Simulation summary

## berndtite (SnS2) (space group P-3m1, #164)
HSE06+D3(BJ) results
theoretical E_g: 2.3 eV
experiment: band gap 2.34 eV (indirect absorption edge at 5-300 K)

## TaV2Pd9 (space group P-3m1, #164)
DFT-HSE06 results
theoretical E_g: 0.0 eV